Computed values

crystal, space group, functional, volume per atom [Å³/atom], expt.
Y2Ge2O7, #11, DFT-r2SCAN, 13.7, Y2Ge2O7 (P41212): volume = 13.02 Å³/atom (diffraction)